DFT-r2SCAN predicts that tetragonal diiron boride [I4/mcm] has a total magnetic moment per atom of 1.56 μB/atom. In the lab, it shows a saturation moment per atom of 1.28 μB (Al2Cu type, bulk magnetic measurements).
HSEsol predicts that L12 FePt3 has a total magnetic moment per atom of 1.34 μB/atom. As measured, Fe0.25Pt0.75 (alloy, Fm-3m) has a saturation moment per atom of 0.94 μB (4.2 K, magnetization).
DFT-PBEsol gives Mn2ZnAs2 [P-3m1] (remark: in its own antiferromagnetic order) a total magnetic moment per atom of 0.00 μB/atom.
revTPSS predicts that ilmenite-type nickel titanate (remark: in its own antiferromagnetic order) has a total magnetic moment per atom of 0.00 μB/atom. In experiments on it, the saturation moment per atom is 0.446 μB (in a saturating field, 1.5 K, pulsed-field magnetisation).
optB88-vdW predicts that Na7Co2O6 [C2/c] (remark: in its own antiferromagnetic order) has a total magnetic moment per atom of 0.00 μB/atom.
optB86b-vdW predicts that cubic uranium trialuminide (UAl3) [Pm-3m] (remark: in its own antiferromagnetic order) has a total magnetic moment per atom of 0.00 μB/atom.
DFT-HSE06 gives cubic iron germanide (remark: in its own antiferromagnetic order) a total magnetic moment per atom of 0.00 μB/atom. As measured, it has a saturation moment per atom of 0.5 μB (cubic B20).
r²SCAN+D3 gives magnesiochromite (magnesium chromite) (remark: in its own antiferromagnetic order) a total magnetic moment per atom of 0.00 μB/atom.
DFT-HSE06 gives monoclinic CdCuO6Se2 [P2_1/c] (remark: in its own antiferromagnetic order) a total magnetic moment per atom of 0.00 μB/atom.
r²SCAN-L predicts that A15 Cr3Ga [Pm-3n] has a total magnetic moment per atom of 0.00 μB/atom.
optB88-vdW predicts that CdCl2-type nickel iodide (remark: in its own antiferromagnetic order) has a total magnetic moment per atom of 0.00 μB/atom.
DFT-r2SCAN predicts that cubic Nd3Te4 (neodymium telluride) [I-43d] (remark: 4f moments left out) has a total magnetic moment per atom of 0.00 μB/atom.
revTPSS predicts that hexagonal zirconium trichloride (ZrCl3) [P6_3/mcm] (remark: it relaxed far from the starting structure) has a total magnetic moment per atom of 0.00 μB/atom.
B3LYP predicts that C14 HfMn2 (remark: in its own antiferromagnetic order) has a total magnetic moment per atom of 0.00 μB/atom.
HSEsol predicts that Ni2SiO4 [Fd-3m] (remark: in its own antiferromagnetic order) has a total magnetic moment per atom of 0.00 μB/atom.
DFT-PBEsol predicts that green phase BaCuO5Yb2 has a total magnetic moment per atom of 0.12 μB/atom.